DFT results

[DFT (LDA)] ordered Ga0.5Al0.5P (Cm): cell volume per atom = 19.9 Å3/atom
[DFT-HSE06] Mg2Zr3Cu (P4/mmm) (remark: doubtful: it includes the strain energy of another functional's geometry): formation energy per atom = 0.08 eV per atom
[DFT-PBEsol] Cu3SiY2 (R-3m): cell volume per atom = 16.3 Å3/atom
[DFT-HSE06] Ba2SrInO (P4/mmm) (remark: doubtful: it includes the strain energy of another functional's geometry): formation energy per atom = -1.28 eV per atom
[DD-r2SCANH] AlGa5P6 (P3m1): theoretical minimum direct band gap = 2.418 eV
[DFT-PBEsol] Ag3F7Zr (Cm): lowest Γ-point phonon frequency excluding acoustic modes (imaginary reported as negative) = 33.00 cm⁻¹, mean electronic dielectric constant ε∞ = 3.284, static refractive index n(0) averaged over directions = 1.812
[optB88-vdW] PtRuW2 (I4/mmm): DOS near EF (about ±0.2 eV) = 0.486 states/eV per atom, mean magnitude of the group velocity on the Fermi surface = 6.675 10⁵ m/s
[DFT-r2SCAN] delafossite CuLaO2, (0001) biaxial strain, ε = -2.4%: total energy per atom referenced to zero strain = 11.49 meV/atom, avg. in-plane stress (+ = tension) = -4.337 GPa
[PET-OMAD-S (machine-learned potential)] AlRh2W (P4/mmm): bulk elastic modulus = 238 GPa
[HISS] SiS2 (silicon(IV) sulfide) (P3221), under an applied pressure of 1.5 GPa: theoretical energy band gap = 3.94 eV
[DFT-PBEsol] Al2O8PbSi2 (P-3): bulk elastic modulus = 99 GPa; vs lab value: Al2O8PbSi2 (monoclinic feldspar, C2/c): bulk modulus = 76.4 GPa (single crystal, 300 K, single-crystal XRD in diamond-anvil cell)
[PET-OMat-S (machine-learned potential)] LiRuF6 (R-3) (remark: without LO-TO splitting): ω_max(Γ) = 635 cm⁻¹
[Stillinger-Weber (force field)] Cd3Zn4Se7 (R3m): bulk elastic modulus = 61 GPa
[PBEsol on HSE06 bands + spin-orbit coupling] Sc2InN3 (P-3m1), -2.4% biaxial strain in the (0001) plane: isotropic average of the electron mobility at room temperature = 257.8 cm²/(V s), 300 K electron mobility averaged within the strain plane = 275.8 cm²/(V s), μe,⊥(300 K) along the strain-plane normal = 221.8 cm²/(V s), direction-averaged hole drift mobility at room temperature = 285.3 cm²/(V s), average hole mobility in the strained plane at room temperature = 360.3 cm²/(V s), out-of-plane hole mobility at room temperature (normal to the strain plane) = 135.3 cm²/(V s)
[PBEsol+DMFT] Cu2PtNi (Pmmm), on the lattice of Ru2PtNi: largest persistent d-electron local moment in the paramagnet = 0.521 μB, maximum instantaneous local moment of a d shell = 1.026 μB, quasiparticle mass renormalization = 1.961
[MACE-MPA-0+D3(BJ) (machine-learned potential)] MgSSe5Zn5 (Pm): formation energy per atom = -0.80 eV per atom